Formula & Space group & System & Theory & Remark & Result & measured \\
\hline
NbRhNi$_2$ & #123 & - & mBEEF & - & D(E) averaged from about 0.4 eV below to about 0.4 eV above E$_F$ 0.611 states/eV per atom & - \\
Y$_3$MoC$_3$ & #63 & neutral yttrium-on-molybdenum antisite, 28-atom cell & HSE06 & - & D(E) averaged from about 0.4 eV below to about 0.4 eV above E$_F$ 0.270 states/eV per atom & - \\
potassium trifluorostannate(II) & #148 & oxygen-on-fluorine substitution, 16.7% O & mBJ & - & total magnetic moment per cell 1 μB; max. atomic spin moment m$_s$ 0.522 μB & - \\
RuRh3 & I4/mmm & - & r²SCAN & - & E$_{form}$ 0.03 eV/atom & - \\
MgCd$_5$Se$_4$Te$_2$ & #156 & bismuth-on-selenium substitution (site 3 of 4), 1 in 12 & HSE06 & - & calculated energy separation between the highest filled and lowest empty states 0.000 eV & - \\
(100) In$_2$STe$_2$ surface & #44 & 8.7 Å film & EV93 & - & ionization energy 5.26 eV & - \\
ordered Cd$_{0.75}$Zn$_{0.25}$S$_{0.5}$Te$_{0.5}$ & #6 & iodine-on-sulfur substitution (next to 4 Cd), 1 in 8 & r²SCAN & - & calculated widest DOS gap near the Fermi level E$_F$ 0.932 eV; calculated energy separation between the highest filled and lowest empty states 0.000 eV & - \\
(10-10) RuIr$_2$Co$_2$ surface & #164 & 9.2 Å film & GGA-PBEsol & - & E$_{vac}$ − E$_F$ 4.86 eV & - \\
VIrGa & - & (10-10) film, about 12 Å thick (on the ordered crystal's own axes) & GGA-PBEsol & - & unit-cell edge length a 2.781 angstrom; lattice parameter b 7.175 angstrom; average nearest-neighbour interatomic distance 2.508 angstrom; z$_{max}$ − z$_{min}$ of the atomic positions 10.62 angstrom & - \\
rutile NiF2 & P42/mnm & Sb substituting for Ni, 1 in 8 & r2SCAN+rVV10 & doubtful: the moment doesn't fit the electron count, so bands are partly filled on this k-mesh & total magnetic moment per cell 2.084 μB; max. atomic spin moment m$_s$ 1.709 μB & - \\
FeNiZn$_2$ & #99 & neutral nickel-on-zinc antisite (next to 4 Fe and 8 Zn), 32-atom cell & r²SCAN & - & D(E) averaged from about 0.4 eV below to about 0.4 eV above E$_F$ 0.496 states/eV per atom; degree of spin polarisation around E$_F$ -39.11 %; total magnetic moment per cell 27.2 μB; max. atomic spin moment m$_s$ 3.017 μB & - \\
H4CuBO4Cl & P4/n & Al substituting for B, 1 in 4 & r2SCAN+D3(BJ) & - & ΔE$_{sub}$ -1.21 eV & - \\
Mg$_3$Pd$_2$Ag$_3$ & #189 & aluminum-on-magnesium substitution, 1 in 9 & SevenNet-l3i5 (machine-learned potential) & - & ΔE$_{sub}$ -0.30 eV & - \\
(11-20) MgLaPdAg surface & #160 & 4.6 Å film & GGA-PBEsol & - & D(E) averaged from about 0.2 eV below to about 0.2 eV above E$_F$ 0.471 states/eV per atom & - \\
La$_5$As$_4$Bi & #166 & neutral vacancy on the lanthanum sublattice (site 1 of 3), 40-atom cell & SOGGA & - & D(E) averaged from about 0.4 eV below to about 0.4 eV above E$_F$ 0.456 states/eV per atom & - \\
(001) Y$_3$Cu$_4$Si$_2$ surface & #12 & 7.7 Å film & HSE06 & - & E$_{vac}$ − E$_F$ 3.47 eV & - \\
Zr$_2$WGe$_2$ & #127 & - & r²SCAN & - & D(E) averaged from about 0.2 eV below to about 0.2 eV above E$_F$ 0.280 states/eV per atom & - \\
bismuth orthoniobate & #15 & tin-on-niobium substitution, 1 in 4 & rMS-RPBEl & doubtful: it includes the strain energy of another functional's geometry & ΔE$_{sub}$ 5.75 eV & - \\
HfPd6Al & P4/mmm & Sc substituting for Hf, 1 in 4 & HISS & - & D(E) averaged from about 0.4 eV below to about 0.4 eV above E$_F$ 0.284 states/eV per atom & - \\
(010) Mg$_8$Au$_3$Bi$_2$ surface & #65 & 14.6 Å film & HSE06 & doubtful: it includes the strain energy of another functional's geometry & specific surface energy 0.60 J m⁻² & - \\
Li4ZnCdGe2S8 & Amm2 & - & r²SCAN & - & cell volume per atom 20.4 Å³ per atom & - \\
BaLaPd$_2$Ga$_2$ & #164 & - & GGA-PBEsol & - & D(E) averaged from about 0.2 eV below to about 0.2 eV above E$_F$ 0.706 states/eV per atom & - \\
barium molybdate(VI) & #11 & (100) surface, 13.8 Å film & r²SCAN & - & specific surface energy 0.38 J m⁻² & - \\
CdSiP2 & I-42d & (110) surface, 6.0 Å film & HSE06 & - & calculated band gap 1.23 eV & bulk CdSiP2 (I-42d): band gap = 2.2 eV \\